formula; space group; case; measured; functional; remark; result
Na4BeP2; R-3m; -; -; r2SCAN+rVV10; -; volume 23.0 Å³ per atom
LiBaAs; P-6m2; -; -; DFT-r2SCAN; -; harmonic heat capacity per volume at 298 K by r2SCAN 1.40 MJ/(m³·K)
CeCoSi2; Cmcm; -; -; PBEsol, at 300 K with vibrations; -; volume at 300 K with vibrations by PBEsol 16.40 Å³ per atom
Rb2SnF6; P-3m1; -; -; DFT-r2SCAN; without LO-TO splitting; highest zone-center phonon frequency 564 cm⁻¹
Rb2GeF6; P-3m1; gap: HSE06, wavelength: 589, thickness: 500; -; an independent-particle absorption spectrum (r2SCAN, shifted to HSE06's gap); -; "computed height of the onset of absorption above the band gap 0.33 eV; spread of the onset of absorption between polarisations 0.23 eV"
LuNi2Al; Fm-3m; -; -; PBEsol, fully quasi-harmonic; -; mean linear thermal expansion at 300 K in the full quasi-harmonic approximation by PBEsol 15.2 10⁻⁶/K
Y3Al; P63/mmc; -; -; phonons alone in PBEsol, at 300 K; -; mean free path of electrons at 300 K 1.9 nm
LiAlC; F-43m; temperature: 300; -; Boltzmann equation in PET-MAD (on a structure that the potential relaxed and DFT didn't); -; free path beyond which half of the heat is carried at 300 K by the Boltzmann equation in a learned potential 123.1 nm
trirutile-type Li2GeF6; -; -; -; r2SCAN, of the electrons alone, at long wavelengths; -; "birefringence 0.013; refractive index 1.438"
ordered CsIn0.5Al0.5F3; Fm-3m; -; -; DFT-HSE06; -; computed least direct gap 5.74 eV
powellite (CaMoO4); -; -; volume = 12.99 Å³/atom (298 K, diffraction); DFT-r2SCAN; -; volume 12.9 Å³ per atom
chalcopyrite BeSnAs2; -; -; -; DFT-HSE06; -; "computed least direct gap 1.54 eV; computed band gap with spin-orbit coupling 1.21 eV; density 5.21 g/cm³; energy above competing phases -64 meV/atom"